Simulation summary

According to HSE06, B20 RuSi (remark: doubtful: the step to a band edge, which was taken from another method's bands, may not hold here) has a calculated minimum direct energy gap of 0.726 eV. In experiments on it, the band gap is 0.31 eV (activated resistivity).

At the SevenNet-l3i5 (machine-learned potential) level, Sn₄S₇Te (space group R3m, #160) (-1% biaxial strain in the (0001) plane) shows an energy difference ΔE with respect to the unstrained lattice of 1.035 meV per atom and a mean in-plane normal stress in the tension-positive convention of -0.650 GPa.

According to PBE, tetragonal YOCl (space group P4/nmm, #129) has a volume per atom of 17.2 Å³ per atom. When YOCl (P4/nmm) is measured, the volume is 16.75 Å³/atom (diffraction).

At the LDA level, NaCrSe₂ (space group R3̄m, #166) (+1.5% uniaxial strain along [1-100], other dimensions held) shows a calculated band gap of 0.58 eV.

According to HSE06, wurtzite InSb (remark: doubtful: the result may have an error that comes from the set-up or the analysis) has a calculated band gap of 0.48 eV. Measurements on InSb (zinc blende, F-43m) find a band gap of 0.17 eV (300 K, FTIR transmittance).

According to LDA, MgBr2 (space group R-3m) has a Voigt–Reuss–Hill shear modulus of 12.93 GPa, an E_Hill of 33.04 GPa, a single-crystal elastic constant C11 of 64.09 GPa, a single-crystal elastic constant C12 of 18.55 GPa and a single-crystal elastic constant C13 of 11.15 GPa.

At the PBEsol level, WCu (space group P4/nmm, #129) shows an E_f of 0.35 eV per atom.

According to rVV10, Ga₂Se₂Te (space group R3̄m, #166) has an incompressibility of 38 GPa.

According to PET-OMat-S (machine-learned potential), cubic perovskite SrNbO3 (space group Pm-3m) (+2% uniaxial strain along [001]) has an energy difference ΔE with respect to the unstrained lattice of 4.372 meV per atom and an applied uniaxial stress (σ > 0 for tension) of 5.027 GPa.

According to PBEsol, CoNiSi₄ (space group P4/mmm, #123) (+1.5% biaxial strain in the (001) plane) has a calculated band gap of 0.00 eV.

According to MACE-MPA-0 (machine-learned potential), MnTe (space group P63/mmc) (+1.5% biaxial strain in the (11-20) plane, other dimensions held) has an energy difference ΔE with respect to the unstrained lattice of 2.549 meV per atom and a mean in-plane normal stress in the tension-positive convention of 1.131 GPa.

At the PBE level, ZrNb₄VN₆ (space group P3m1, #156) (on the lattice of RuNb4VN6) shows a calculated band gap of 0.00 eV.

According to MACE-MPA-0 (machine-learned potential), L12 NbRu₃ has an incompressibility of 248 GPa.

According to PBE, HfZrO₄ (space group P4̄m2, #115) (+1% uniaxial strain along [110]) has an energy difference ΔE with respect to the unstrained lattice of 1.384 meV per atom and an applied uniaxial stress (σ > 0 for tension) of 4.008 GPa.

At the r2SCAN level, NaSn₂As₂ (space group R3̄m, #166) shows a density of states N(E) averaged over approximately E_F ± 0.2 eV of 0.290 states/eV per atom.

At the r2SCAN+rVV10 level, double perovskite Ba₂CoWO₆ (remark: doubtful: the cells may be in different spin or electronic states, so their differences needn't come from the stated change) shows a density of states N(E) averaged over approximately E_F ± 0.2 eV of 0.478 states/eV per atom.

At the GW (G0W0@PBE) level, rock salt ZnO (-1% biaxial strain in the (001) plane) shows a calculated minimum direct energy gap of 3.420 eV. When unstrained ZnO (P63mc) is measured, the band gap is 3.2 eV (300 K).

According to PBEsol, GaAlP₂ (space group Cm, #8) (Cm order with 50% unlike pairs) has a volume per atom of 20.3 Å³ per atom.

At the LDA level, wurtzite BN (+2% biaxial strain in the (0001) plane) shows an energy difference ΔE with respect to the unstrained lattice of 15.42 meV per atom and a mean in-plane normal stress in the tension-positive convention of 20.56 GPa.

According to revPBE, CrWN₂ (space group P6̄m2, #187) (-1% biaxial strain in the (0001) plane) has a density of states N(E) averaged over approximately E_F ± 0.2 eV of 0.743 states/eV per atom, a mean carrier speed at the Fermi energy of 3.098 10⁵ m/s, a spin polarization ratio near the Fermi energy of 33.45 % and a highest spin magnetic moment among all atomic sites of 0.883 μ_B.

According to r2SCAN, wurtzite MgS has a calculated minimum direct energy gap of 4.162 eV.

According to HSE06@PBE, Zn₃SSe₂ (space group P3m1, #156) (-0.5% uniaxial strain along [1-100]) has a calculated band gap of 2.47 eV.

At the PBE level, Cs₂In₂Br₃F₃ (space group R3m, #160) (+3.6% biaxial strain in the (0001) plane, other dimensions held) shows an orientationally averaged effective hole mass (harmonic average) of 1.317 mₑ.

At the optB86b-vdW level, MgPb₂S₂Se (space group Imm2, #44) (+0.5% biaxial strain in the (100) plane) (remark: doubtful) shows an orientationally averaged effective hole mass (harmonic average) of 0.346 mₑ.

According to PBEsol, ZrV₂H₄ (space group I4₁/a, #88) has a calculated band gap of 0.00 eV.

According to PBE, a two-dimensional crystal of Zr₄SSe₇ has a CBM depth below vacuum of 5.15 eV.

At the SevenNet-0 (machine-learned potential) level, Li₂TaNbO₆ (space group Amm2, #38) shows a volume per atom of 14.7 Å³ per atom.

According to PET-MAD-S 1.6 (machine-learned potential), SnSiGe₂ (space group P3m1, #156) has an E_f of 0.08 eV per atom.

According to mBJ, HfTiO₄ (space group Pc, #7) (-1.5% biaxial strain in the (010) plane) has a calculated band gap of 4.25 eV. Measurements on HfTiO4 (orthorhombic, Pbcn) find an optical gap of 3.42 eV (nanostructure, nanocrystalline sputtered film, allowed indirect transition, optical transmission).

At the HSE06 level, O'3-NaNiO2 (space group C2/m) (remark: not the ground state) shows a calculated band gap of 2.23 eV.

According to PBE, CrNiAs (space group P6̄2m, #189) (-3.6% biaxial strain in the (0001) plane) has an a of 5.992 Å, a c of 3.750 Å, a mass density of 7.931 g/cc, an average distance from each atom to its closest neighbor of 2.365 Å, a shortest center-to-vertex distance in the Cr coordination polyhedron of 2.476 Å and a longest Cr bond length in the first coordination shell of 2.860 Å. Experimentally, unstrained CrNiAs (P-62m) has a = 6.113, c = 3.659 Å (298 K, powder X-ray diffraction).

According to HSE06@PBE, CdHgS₂ (space group P3m1, #156) has a calculated minimum direct energy gap of 1.109 eV.